At the r²SCAN level, K3BP2 (space group C2/c) shows a unit-cell parameter a of 9.336 Å, a length of lattice vector b of 8.864 Å, a cell length c of 9.019 Å, a density of 1.815 g/cc, a mean nearest-neighbor separation of 2.449 Å and a conventional unit-cell parameter β of 111.3 degrees. As measured, it has a = 9.362, b = 8.894, c = 9.013 Å (on the paper's own axes). As measured, K3BP2 (monoclinic) has a density of 1.802 g/cm³ (single crystal, X-ray density).
At the r²SCAN level, Au2CuSn (space group Fm-3m) shows a unit-cell parameter a of 6.572 Å, a density of 13.48 g/cc and a mean nearest-neighbor separation of 2.846 Å.
According to r²SCAN+rVV10, WNb3S7Te (space group Pm) (-1.2% biaxial strain in the (001) plane) has a unit-cell parameter a of 5.719 Å, a length of lattice vector b of 3.305 Å, a cell length c of 12.64 Å, a density of 5.662 g/cc, a mean nearest-neighbor separation of 2.461 Å and a minimum first-shell distance around W of 2.392 Å.
At the r²SCAN level, orthorhombic WTeO₆ (space group Cmmm, No. 65) (+1.6% (100) biaxial strain) shows a unit-cell parameter a of 7.276 Å, a length of lattice vector b of 12.88 Å, a cell length c of 7.689 Å, a density of 5.634 g/cc, a mean nearest-neighbor separation of 1.907 Å and a minimum first-shell distance around O of 1.882 Å.
According to PBEsol, hexagonal intermetallic FeCoPt₂Ni₂ (space group P6̄m2, No. 187) (under 2 GPa pressure) has a unit-cell parameter a of 4.045 Å, a cell length c of 5.178 Å, a density of 14.08 g/cc, a mean nearest-neighbor separation of 2.416 Å, a minimum first-shell distance around Ni of 2.336 Å and a largest Ni–ligand distance in the first coordination shell of 2.673 Å.
At the HSE06 level, orthorhombic Ag₂SnS₂Te (space group Cmc2₁, No. 36) shows a unit-cell parameter a of 12.51 Å, a length of lattice vector b of 7.428 Å, a cell length c of 7.110 Å, a density of 5.290 g/cc, a mean nearest-neighbor separation of 2.507 Å and a minimum first-shell distance around S of 2.378 Å.
At the r²SCAN level, rhombohedral GaAl₂B₂Sb₅ (space group R3m, No. 160) (under 4 GPa pressure) shows a unit-cell parameter a of 4.025 Å, a cell length c of 100.4 Å, a density of 5.334 g/cc, a mean nearest-neighbor separation of 2.417 Å, a minimum first-shell distance around B of 2.250 Å and a largest B–ligand distance in the first coordination shell of 2.417 Å.
At the r²SCAN level, orthorhombic niobium vanadium silicide (NbV₂Si) (space group Ama2, No. 40) (+1% (100) biaxial strain) shows a unit-cell parameter a of 4.842 Å, a length of lattice vector b of 6.876 Å, a cell length c of 6.863 Å, a density of 6.479 g/cc, a mean nearest-neighbor separation of 2.467 Å and a minimum first-shell distance around V of 2.381 Å.
According to HSE06, NaCl-type CdS has a unit-cell parameter a of 5.459 Å, a density of 5.899 g/cc, a mean nearest-neighbor separation of 2.729 Å, a minimum first-shell distance around Cd of 2.729 Å and a largest Cd–ligand distance in the first coordination shell of 2.729 Å. Experiment gives it a = 5.464 Å (powder). Experiment gives CdS (hexagonal, P63mc) a density of 4.82 g/cm³ (298 K).
At the r²SCAN level, monoclinic CaSeO₃ (space group P2₁/c, No. 14) (-1.5% (010) biaxial strain) shows a unit-cell parameter a of 6.305 Å, a length of lattice vector b of 6.857 Å, a cell length c of 8.068 Å, a density of 3.990 g/cc, a mean nearest-neighbor separation of 1.841 Å and a minimum first-shell distance around O of 1.697 Å.
According to r²SCAN, monoclinic niobium molybdenum chromium carbide (NbMoCr₃C₂) (space group Cm, No. 8) has a unit-cell parameter a of 8.532 Å, a length of lattice vector b of 2.921 Å, a cell length c of 6.636 Å, a density of 8.163 g/cc, a mean nearest-neighbor separation of 2.126 Å and a conventional unit-cell parameter β of 114.8 degrees.
According to HSE06+D3, monoclinic C₄H₈N₂O₄ (space group C2/m, No. 12) (under 4 GPa pressure) has a unit-cell parameter a of 8.146 Å, a length of lattice vector b of 10.26 Å, a density of 1.684 g/cc, a mean nearest-neighbor separation of 1.121 Å, a minimum first-shell distance around N of 1.027 Å and a largest N–ligand distance in the first coordination shell of 1.030 Å. As measured, C4H8N2O4 (C2/m) has a = 8.205, b = 10.506, c = 4.146 Å (X-ray diffraction, on the paper's own axes).
At the r²SCAN level, orthorhombic zirconium ruthenium silicide (ZrRuSi) (space group Pnma, No. 62) (under uniaxial strain of -1.2% in the [001] direction) shows a unit-cell parameter a of 6.538 Å, a length of lattice vector b of 4.117 Å, a cell length c of 7.174 Å, a density of 7.580 g/cc, a mean nearest-neighbor separation of 2.566 Å and a minimum first-shell distance around Ru of 2.432 Å.
According to PBEsol, hexagonal zinc gold antimonide (ZnAuSb) (space group P6₃mc, No. 186) (+1.5% (0001) biaxial strain) has a unit-cell parameter a of 4.377 Å, a cell length c of 7.836 Å, a density of 9.814 g/cc, a mean nearest-neighbor separation of 2.651 Å, a minimum first-shell distance around Zn of 2.613 Å and a largest Zn–ligand distance in the first coordination shell of 2.613 Å.
According to r²SCAN, orthorhombic barium palladium phosphide (Ba₂Pd₃P₃) (space group Immm, No. 71) has a unit-cell parameter a of 4.312 Å, a length of lattice vector b of 4.449 Å, a cell length c of 34.66 Å, a density of 6.861 g/cc and a mean nearest-neighbor separation of 2.642 Å.
According to HSE06, tetragonal Ag₅F₄I (space group I4/m, No. 87) (+1.5% (001) biaxial strain) has a unit-cell parameter a of 8.219 Å, a cell length c of 5.417 Å, a density of 6.737 g/cc, a mean nearest-neighbor separation of 2.380 Å, a minimum first-shell distance around I of 2.709 Å and a largest I–ligand distance in the first coordination shell of 2.857 Å.
At the r²SCAN level, Y5Ge3 (space group P63/mcm) (at 6 GPa) shows a unit-cell parameter a of 8.331 Å, a cell length c of 6.235 Å, a density of 5.870 g/cc, a mean nearest-neighbor separation of 2.898 Å, a minimum first-shell distance around Ge of 2.865 Å and a largest Ge–ligand distance in the first coordination shell of 3.586 Å. In the lab, Y5Ge3 (Mn5Si3 type, P63/mcm) at ambient pressure shows a density of 5.57 g/cm³ (X-ray diffraction). In the lab, Y5Ge3 (hexagonal, P63/mcm) at ambient pressure shows a = 8.47, c = 6.35 Å.
According to PBEsol, cubic intermetallic MnPtCuAl (space group F4̄3m, No. 216) (parallel (FM) spin order) has a unit-cell parameter a of 5.995 Å, a density of 10.50 g/cc and a mean nearest-neighbor separation of 2.596 Å.
At the r²SCAN level, polydymite (Ni₃S₄) (under 8 GPa pressure) shows a unit-cell parameter a of 9.215 Å, a density of 5.166 g/cc, a mean nearest-neighbor separation of 2.152 Å, a minimum first-shell distance around S of 2.120 Å, a largest S–ligand distance in the first coordination shell of 2.234 Å and a relative change in volume ΔV/V_0 of -5.376 %. In experiments on Ni3S4 (Fd-3m) at ambient pressure, the density is 4.7458 g/cm³ (300 K). In experiments on Ni3S4 (cubic, Fd-3m) at ambient pressure, a = 9.46 Å.
At the PBEsol level, orthorhombic cobalt aluminum germanide (Co₄Al₃Ge) (space group Pmmm, No. 47) shows a unit-cell parameter a of 2.849 Å, a length of lattice vector b of 3.995 Å, a cell length c of 7.987 Å, a density of 7.112 g/cc, a mean nearest-neighbor separation of 2.426 Å and a minimum first-shell distance around Al of 2.422 Å.
At the PBEsol level, anti-ThCr2Si2-type Dy₂BiO₂ shows a unit-cell parameter a of 3.839 Å, a cell length c of 13.42 Å, a density of 9.498 g/cc, a mean nearest-neighbor separation of 2.475 Å, a minimum first-shell distance around Dy of 2.211 Å and a largest Dy–ligand distance in the first coordination shell of 2.211 Å. Experimentally, it has a = 3.882, c = 13.273 Å (ThCr2Si2 type, polycrystal, nominal O amount 1.3, powder XRD Rietveld).
According to r²SCAN, trigonal intermetallic MnCo₃Ga₂ (space group P3̄m1, No. 164) (under 1.5 GPa pressure) has a unit-cell parameter a of 4.016 Å, a cell length c of 9.868 Å, a density of 8.943 g/cc, a mean nearest-neighbor separation of 2.428 Å, a minimum first-shell distance around Mn of 2.446 Å and a largest Mn–ligand distance in the first coordination shell of 2.517 Å.
According to PBEsol, LaF3 (space group Pmmn) has a unit-cell parameter a of 4.028 Å, a length of lattice vector b of 5.077 Å, a cell length c of 5.063 Å, a density of 6.284 g/cc and a mean nearest-neighbor separation of 2.443 Å. In experiments on LaF3 (P-3c1), the density is 5.941 g/cm³ (single crystal).
At the r²SCAN level, orthorhombic tungsten aluminum oxide (WAlO₄) (space group Cmmm, No. 65) (under uniaxial strain of -1.5% in the [010] direction) shows a unit-cell parameter a of 6.334 Å, a length of lattice vector b of 6.536 Å, a cell length c of 2.846 Å, a density of 7.746 g/cc, a mean nearest-neighbor separation of 1.882 Å and a minimum first-shell distance around Al of 1.862 Å. Experiment gives unstrained WAlO4 (C2/m) a density of 7.69 g/cm³ (single crystal).
At the HSE06 level, wurtzite-derived Zn₂PN₃ (under uniaxial strain of +1.2% in the [100] direction) shows a unit-cell parameter a of 9.474 Å, a length of lattice vector b of 5.443 Å, a cell length c of 4.910 Å, a density of 5.345 g/cc, a mean nearest-neighbor separation of 1.758 Å and a minimum first-shell distance around P of 1.610 Å. Experimentally, Zn2PN3 (Cmc21) has a = 9.418, b = 5.44, c = 4.948 Å (powder X-ray diffraction, on the paper's own axes).
According to PBEsol, LaMnNP (space group P4/nmm) (-1.5% biaxial strain in the (001) plane) has a unit-cell parameter a of 3.709 Å, a cell length c of 8.267 Å, a density of 6.972 g/cc, a mean nearest-neighbor separation of 2.052 Å, a minimum first-shell distance around La of 2.503 Å and a largest La–ligand distance in the first coordination shell of 2.633 Å.
At the PBEsol level, monoclinic intermetallic MnAu₃Ga (space group P2₁/m, No. 11) (FM) shows a unit-cell parameter a of 4.756 Å, a length of lattice vector b of 4.684 Å, a cell length c of 7.557 Å, a density of 14.83 g/cc, a mean nearest-neighbor separation of 2.725 Å and a conventional unit-cell parameter β of 107.9 degrees.
At the r²SCAN level, CsCdAlP2 (space group C2/m) shows a unit-cell parameter a of 13.73 Å, a length of lattice vector b of 4.146 Å, a cell length c of 10.11 Å, a density of 3.905 g/cc, a mean nearest-neighbor separation of 2.691 Å and a conventional unit-cell parameter β of 98.67 degrees.
At the r²SCAN level, Hf3Fe (space group Cmcm) (+3% biaxial strain in the (001) plane) shows a unit-cell parameter a of 3.315 Å, a length of lattice vector b of 11.14 Å, a cell length c of 8.468 Å, a density of 12.56 g/cc, a mean nearest-neighbor separation of 2.589 Å and a minimum first-shell distance around Hf of 2.565 Å.
According to r²SCAN+D3(BJ), triclinic C₁₀H₆F₆N₂O₂ (space group P1̄, No. 2) (under 4 GPa pressure) has a unit-cell parameter a of 4.970 Å, a length of lattice vector b of 4.668 Å, a cell length c of 9.433 Å, a density of 2.280 g/cc, a mean nearest-neighbor separation of 1.193 Å and a minimum first-shell distance around C of 1.072 Å. In the lab, C10H6F6N2O2 (P-1) shows a = 5.09, b = 5.416, c = 10.141 Å (single crystal, 294 K, single-crystal diffraction, on the paper's own axes).
According to PBEsol, hexagonal KPuCO₅ (space group P6₃/mmc, No. 194) has a unit-cell parameter a of 5.050 Å, a cell length c of 10.14 Å, a density of 5.564 g/cc and a mean nearest-neighbor separation of 1.695 Å. In the lab, it shows a = 5.09, c = 9.83 Å.
According to r²SCAN, cubic manganese cobalt boride (Mn₂Co₂₁B₆) (space group Fm3̄m, No. 225) (under 3 GPa pressure) has a unit-cell parameter a of 10.37 Å, a density of 8.422 g/cc, a mean nearest-neighbor separation of 2.101 Å, a minimum first-shell distance around Mn of 2.382 Å, a largest Mn–ligand distance in the first coordination shell of 2.382 Å and a relative change in volume ΔV/V_0 of -1.350 %.